Computed values

According to PET-MAD-S 1.6 (machine-learned potential), Bi2Se3 (Pnma) has an average volume per atom of 30.0 Å³/atom. In experiments on Bi2Se3 (Pnma), the volume is 28.11 Å³/atom (diffraction).
According to rev-vdW-DF2, Mo3ReS5Te3 (Pm) (remark: doubtful) has a density of states within about 0.4 eV of the Fermi energy of 0.337 states/eV per atom.
According to PBE, a neutral Te vacancy (next to 1 Cd and 3 Zn) in MgCdZnTe3 (P3m1) (24-atom cell) has a calculated largest eigenvalue gap in the neighborhood of the Fermi level of 1.134 eV and a calculated energy gap between occupied and unoccupied states of 1.134 eV.
At the PBE+SOC level, a (110)-oriented film of HfRu (ca. 9 Å thick) shows a vacuum work function of 4.04 eV.
According to rVV10, an isolated sheet of FePTe3 (C2/m) (2-layer stack) (remark: doubtful) has a density of states within about 0.2 eV of the Fermi energy of 0.571 states/eV per atom.
According to HSE06, zinc-blende Si0.5Ge0.5 has a calculated E_gap of 1.21 eV. As measured, Si0.5Ge0.5 (alloy, amorphous) has an optical gap of 1.43 eV (film, hydrogenated a-Si,Ge:H, about 50 at.% Ge, magnetron sputtered, Tauc plot).
At the PBEsol level, a neutral vacant In site in ordered In0.5Al0.5N (R-3m) (calculated in a cell of 28 atoms) shows a maximum atom-resolved spin moment of 0.077 Bohr magnetons.
According to HSE06, an isolated sheet of rhombohedral MoS2 (2-layer stack) (remark: doubtful: the step to a band edge, which was taken from another method's bands, may not hold here) has an electron affinity χ of 4.03 eV. As measured, MoS2 (P63/mmc) has an electron affinity of 4 eV.
At the PBEsol level, PdPt3Se4S4 (P-1) shows a density ρ of 7.393 g/cc, a ⟨dNN⟩ of 2.287 angstrom, a lattice parameter a of 5.533 angstrom, a unit-cell parameter b of 5.653 angstrom, a c of 8.158 angstrom and an average distance from Pd to its 4 nearest neighbors of 2.374 angstrom.
According to PW91, the (100) surface plane of Mg6SiSnGe (Imm2) (9.2 Å thick film) (remark: doubtful: it includes the strain energy of another functional's geometry) has a surface formation energy of 0.68 J/m².
At the PBE level, the (010) surface of In4AlAs5 (Cm) (4.3 Å film) shows an electron affinity χ of 3.57 eV.
According to PBE, ZnSnSb2 (I-42d) has a lattice parameter a of 6.385 angstrom, a c of 12.84 angstrom, a density ρ of 5.427 g/cc, a ⟨dNN⟩ of 2.725 angstrom and a shortest interatomic distance of 2.677 angstrom. When ZnSnSb2 (I-42d) is measured, a = 6.273, c = 12.546 Å (chalcopyrite, 298 K) and the density is 5.752 g/cm³ (chalcopyrite, X-ray).
At the RPBE level, the (110) surface of SrZn2Ag (P4/mmm) (9.7 Å film) (remark: doubtful: it includes the strain energy of another functional's geometry) shows a surface formation energy of 0.04 J/m².
At the PBEsol level, the (001) surface plane of MgC2 (I4/mmm) (14.1 Å thick film) shows an electron affinity χ of 4.51 eV.
At the WC level, ZrWSi (Ima2) shows a density of states within about 0.2 eV of the Fermi energy of 0.546 states/eV per atom.
According to LAK, hexagonal GaN has a calculated E_gap of 2.76 eV. In experiments on it, the band gap is 3.42 eV (wurtzite, 300 K).